Computed values

| formula | space group | case | theory | remark | volume [Å³ per atom] | measured |
|---|---|---|---|---|---|---|
| Ga3Al3P4N2 | P3m1, #156 | -1.2% equibiaxial strain in (11-20) | PBEsol+D3(BJ)-ATM | - | 16.2 | - |
| TaNbWMo | F-43m, #216 | - | MS1 | - | 16.5 | - |
| TaTiNbMo3 | P2/m, #10 | - | r²SCAN | - | 16.5 | - |
| Hg2Zn4SSe5 | Cm | - | HSE06 | - | 24.5 | - |
| Ba2GaO3Br | P4/nmm, #129 | under 6 GPa pressure | HSE06 | - | 17.2 | - |
| YMoN2 | R-3m, #166 | - | PET-OMAD-S (machine-learned potential) | - | 11.5 | - |
| NbRh5 | Cmmm, #65 | -1.6% equibiaxial strain in (010) | MACE-MPA-0 (machine-learned potential) | - | 14.5 | - |
| LaAgSbF | P4/nmm, #129 | - | PET-MAD-S 1.6 (machine-learned potential) | - | 21.5 | - |
| Sc5InN6 | P4/mmm, #123 | -3% equibiaxial strain in (001) | r²SCAN | - | 11.2 | - |
| LaNi4Ga2Al | R-3m, #166 | - | HSE06 | - | 15.1 | - |
| UPt2Sn | P6_3/mmc, #194 | +0.8% equibiaxial strain in (0001) | r²SCAN | doubtful | 22.1 | - |
| HfTe | P4/nmm, #129 | +2.4% equibiaxial strain in (001) | rVV10 | - | 26.6 | - |
| Ag6SnSO8 | I41/amd | -1% biaxial strain in the (110) plane | r²SCAN | - | 14.4 | - |
| Y2Cr2CSi2 | C2/m, #12 | - | PET-OMat-S (machine-learned potential) | - | 16.0 | - |
| KNaLiNiO2 | I-4m2, #119 | - | PET-OMat-S (machine-learned potential) | - | 15.4 | - |
| C14 Laves phase URe2 | - | +2% [0001] uniaxial strain | PBEsol | - | 17.6 | unstrained URe2 (P63/mmc): volume = 18.24 Å³/atom (diffraction) |
| Sn3ZnS4 | R-3m | - | PET-MAD-S 1.6 (machine-learned potential) | - | 22.3 | - |
| Ca2IrGaO6 | C2/m, #12 | +0.75% equibiaxial strain in (010) | MACE-MPA-0 (machine-learned potential) | - | 11.8 | - |
| Ti2RuNiBi2 | I-42d, #122 | - | HSE06 | - | 19.0 | - |
| NaGaTe2 | P-4m2, #115 | -0.5% equibiaxial strain in (001) | HSE06 | - | 34.1 | - |
| Hf2NiCu3AlGa | P3m1, #156 | under 2.5 GPa pressure | CHGNet 0.3.0 (machine-learned potential) | - | 14.8 | - |
| Ti2Pd3NiGe3 | Amm2, #38 | -2.25% equibiaxial strain in (001) | r²SCAN | - | 14.8 | - |
| MgCoPtIn | P4/mmm, #123 | - | r²SCAN | - | 15.3 | - |
| S8O | Pca2_1, #29 | under 6 GPa pressure | rev-vdW-DF2 | - | 18.1 | S8O (Pca21) at ambient pressure: volume = 23.66 Å³/atom (diffraction) |
| RbYbSe2 | R-3m, #166 | -1% equibiaxial strain in (0001) | MACE-MPA-0 (machine-learned potential) | doubtful: it relaxed to a cell whose proportions differ from the given one's by over 8% | 32.9 | - |
| AlCo3Ag | R3m, #160 | - | MACE-MPA-0 (machine-learned potential) | - | 13.0 | - |
| Ge4S2SeTe | P4/mmm, #123 | - | r²SCAN | - | 22.2 | - |
| ZrTiSe4 | P2/m, #10 | - | r²SCAN+D3(BJ) | - | 23.7 | volume = 23.13 Å³/atom (diffraction) |
| Fe3Ni | P2/m | - | SevenNet-l3i5 (machine-learned potential) | - | 11.5 | - |
| BaSrIrZn6 | P3m1, #156 | - | PBEsol | - | 19.8 | - |
| W3VS7Te | P3m1, #156 | ferromagnetically ordered | rev-vdW-DF2 | - | 18.6 | - |
| Mo3Fe | Pm-3n, #223 | - | r²SCAN+rVV10 | - | 14.6 | - |